ReTcB4 (C2/m), under biaxial strain of -0.75% in the (001) plane; GGA-PBE; calculated VBM–CBM gap: 0.00 eV
cesium hexachlorotitanate (Fm-3m), at 6 gigapascals; GGA-PBE (remark: without LO-TO splitting); maximum zone-center phonon frequency (no LO-TO splitting): 339 cm-1
Cs2Sn2Cl5Br (Cmmm); GGA-PBEsol; harmonic average of the effective mass of holes over crystal directions: 0.055 m₀
selenium (P3_121); r2SCAN+D4 (remark: doubtful: it relaxed to a cell whose proportions differ from the given one's by over 8%); calculated Eg^dir: 1.346 eV; vs measured: smallest direct gap 1.95 eV (at an unstated temperature)
CrCS (Pmn2_1), under biaxial strain of +1.6% in the (001) plane; SCAN; average volume per atom: 11.5 Å3/atom
AgNaS (Cmcm); GGA-PBEsol; ρ_calc: 4.369 g/cm^3; mean nearest-neighbour distance: 2.540 angstrom; a-axis length: 5.643 angstrom; b: 7.417 angstrom; unit-cell parameter c: 5.919 angstrom; Na-site bond length averaged over the 3 nearest neighbours: 2.922 angstrom
merenskyite (palladium ditelluride); LDA (remark: doubtful: it includes the strain energy of another functional's geometry); formation energy from the elements: -0.32 eV atom⁻¹; vs measured: formation enthalpy -75.75 kJ/mol (298.15 K, solution calorimetry)
ordered Mg0.2Zn0.8O (I-4m2); HSEsol; calculated VBM–CBM gap: 2.68 eV; vs measured: Mg0.2Zn0.8O (alloy, wurtzite, P63mc): optical gap 3.75 eV (film, 300 K, nominal composition, Mg fraction 0.1725 by EDX, Tauc plot of absorption)